Compound  Space group  Case  Theory  Remark  Result  experiment
HfGeO4  Pmmm  -  DFT-LDA  doubtful: it includes the strain energy of another functional's geometry  energy of formation -2.9 eV/atom  -
tetragonal iron digermanide  P42/mnm  -  r2SCAN meta-GGA  doubtful: the gap is so narrow that the bands may be inverted  mean electron mass 1.10 m_e  -
orthorhombic GaGe  Cmc21  -  r2SCAN meta-GGA  -  volume 21 Å³/atom  -
trigonal HfZr2S3Se3  P3m1  -  HSE06+D3(BJ)  doubtful: it includes the strain energy of another functional's geometry  energy of formation -1.7 eV/atom  -
Sn6SiO8  F-43m  -  MS-B86bl  -  volume 19 Å³/atom  Sn6SiO8 (P63mc): volume = 18.77 Å³/atom (diffraction)
rhombohedral CdZnGa4O8  R3m  -  DFT (PBEsol)  -  mean electron mass 0.20 m_e  -
tetragonal ordered Nb0.75Ta0.25Mo  P4/mmm  -  PET-MAD-S 1.6 (machine-learned potential)  -  volume 17 Å³/atom  -
monoclinic Cs2Cd2BrCl5  Cm  lattice parameters set to Cs2Pb2BrCl5 values  r2SCAN+rVV10  -  calculated smallest direct gap 2.979 eV  -